Crystal  Symmetry  Case  measured  Method  Remark  Result
Cd2SeTe  R3m  +1.5% biaxial strain in the (0001) plane  -  DFT (PBE)  -  lattice strain perpendicular to the (0001) planes -1.177 %
lithium nickel aluminum oxide (LiNi2AlO4)  P4/nmm  -  -  PBE+U  -  maximum local spin moment 1.750 μ_B
Fe  Im-3m  -  volume 11.76 Å³/atom (298 K, diffraction)  DFT-LDA  -  volume per atom 10.4 Å³/atom
Ti3V2CN4  R3m  +5.4% shear strain between [0001] and [1-100]  -  DFT (PBE)  -  N(E) within ~0.2 eV of E_F 0.482 states/eV per atom
21R-SiC  -  +0.75% uniaxial strain along [1-100]  -  Tersoff (force field)  -  strain energy E_s 0.882 meV atom⁻¹; stress along the uniaxial loading direction (positive for tension) 3.729 GPa
Ga2PAs  P3m1  -  -  DFT (PBEsol)  -  Debye characteristic temperature from elastic data 374.9 K
paratellurite (TeO2)  -  -  volume 14.70 Å³/atom (diffraction)  WC  -  volume per atom 14.4 Å³/atom
alpha-cristobalite SiO2  -  -1% uniaxial strain along [001]  unstrained SiO2 (quartz, P3121): band gap 9.0 eV (approximate)  HSE06@PBE  -  calculated band-gap energy 7.33 eV
gallium aluminum antimonide (Ga2Al3Sb5)  Imm2  -1.5% biaxial strain in the (100) plane  -  DFT-LDA  -  calculated minimum vertical band gap 0.720 eV
GeSi5C6  P3m1  -  -  GFN1-xTB (tight binding)  -  average electron effective mass 0.43 m_e
SnGe8Si  Cm  -  -  SevenNet-0 (machine-learned potential)  -  arithmetic mean of the Voigt and Reuss shear moduli 13.03 GPa; Hill-averaged Young's modulus 35.73 GPa; isotropic Poisson ratio (VRH) 0.372; empirically estimated Vickers hardness 1.967 GPa; speed of sound (longitudinal, polycrystalline) 3.593 km/s; polycrystalline transverse sound velocity 1.624 km/s
intermetallic TaNbRu2  P4mm  +4.5% biaxial strain in the (110) plane  -  DFT (PBEsol)  -  volume per atom 16.1 Å³/atom
CrMnP2S6  C2  +1% biaxial strain in the (001) plane  -  rev-vdW-DF2  -  maximum local spin moment 3.955 μ_B; strain energy E_s 1.621 meV atom⁻¹; average in-plane stress (tensile positive) 1.491 GPa
Sn5SiC6  P31m  -  -  AM05  doubtful: it includes the strain energy of another functional's geometry  heat of formation 0.64 eV/atom
CoAg2Cu  P-6m2  +1% biaxial strain in the (0001) plane, other dimensions held  -  WC  -  N(E) within ~0.2 eV of E_F 0.801 states/eV per atom; average v_F 4.063 10⁵ m/s; spin polarization P close to the Fermi level -61.22 %; maximum local spin moment 1.915 μ_B
gold bismuth molybdenum oxide (AuBiMo2O6)  Pmm2  -  -  SCAN  -  calculated band-gap energy 0.00 eV
Bi4SSeTe4  C2/m  at 8 GPa  -  PET-MAD-S 1.6+D3(BJ) (machine-learned potential)  -  volume per atom 27.6 Å³/atom
W3Ge2Si4  Cm  -  -  r2SCAN meta-GGA  -  unit-cell parameter a 8.567 Å; unit-cell parameter b 3.249 Å; unit cell dimension c 9.760 Å; ρ_calc 10.69 g/cc; average nearest-neighbor distance 2.604 Å; cell angle beta (conventional cell) 112.3 degrees
lead zinc sulfide (PbZnS2)  R-3m  -  -  DFT (PBEsol)  -  lowest optical phonon frequency at Γ (imaginary shown as negative) 31.81 cm⁻¹
strontium zirconium vanadium oxide (Sr2ZrVO6)  P4/mmm  -  -  HSE06 hybrid DFT  -  maximum local spin moment 0.849 μ_B
tin silicide (Sn11Si)  Cm  -  -  r2SCAN meta-GGA  -  N(E) within ~0.4 eV of E_F 0.064 states/eV per atom
BiSbSeTe2  -  sheet  -  PBE+D4  doubtful  conduction band minimum below the vacuum level 4.19 eV
Hg5Se2Te3  R3m  +1% biaxial strain in the (001) plane  -  DFT (PBE)  -  lowest optical phonon frequency at Γ (imaginary shown as negative) 15.63 cm⁻¹
intermetallic InGa2Bi3  P3m1  +0.75% biaxial strain in the (10-10) plane  -  DFT-LDA  -  N(E) within ~0.2 eV of E_F 0.146 states/eV per atom
tetragonal Mn2Sb  P4/nmm  -0.8% biaxial strain in the (001) plane  unstrained Mn2Sb (C38 type, P4/nmm): a = 4.09, c = 6.57 Å; unstrained Mn2Sb (tetragonal, P4/nmm): density 7 g/cm³ (298 K)  DFT (PBE)  -  unit-cell parameter a 3.873 Å; unit cell dimension c 6.548 Å; ρ_calc 7.832 g/cc; average nearest-neighbor distance 2.678 Å; shortest Sb–neighbor distance in the first coordination shell 2.744 Å; maximum first-shell Sb–neighbour separation r_max 2.780 Å
LaYScAlO6  R3  -  -  PET-MAD-S 1.6 (machine-learned potential)  -  volume per atom 11.8 Å³/atom
mercury bismuth bromide (Hg2BiBr)  R3m  -  -  PBE+D3(BJ)  -  heat of formation -0.09 eV/atom
intermetallic LiCaMg2  P4/mmm  +3.6% biaxial strain in the (001) plane  -  SCAN  -  N(E) within ~0.2 eV of E_F 0.537 states/eV per atom; average in-plane stress (tensile positive) 1.345 GPa
palladium selenide (PdSe)  P63/mmc  -  -  r2SCAN meta-GGA  -  heat of formation -0.30 eV/atom
gallium aluminum phosphide (Ga2AlP3)  P3m1  -1% uniaxial strain along [0001]  -  GW (G0W0 from PBE)  -  calculated minimum vertical band gap 2.650 eV
MnP-type PtSi  -  -3.6% biaxial strain in the (001) plane  unstrained PtSi (Pnma): volume 14.95 Å³/atom (diffraction)  SevenNet-l3i5 (machine-learned potential)  -  volume per atom 15.0 Å³/atom
LiSe4Br  -  nanosheet  -  DFT (PBEsol)  -  WF 5.55 eV